First-principles data

| Compound | Space group | lab value | Functional | Lattice constant a [Å] | Lattice constant b [Å] | Lattice constant c [Å] |
|---|---|---|---|---|---|---|
| SnPSe3 | Pc | a = 6.814, b = 7.717, c = 11.694 Å (single crystal, 173 K, single-crystal X-ray diffraction, on the paper's own axes) | PBEsol | 6.811 | 7.659 | 11.52 |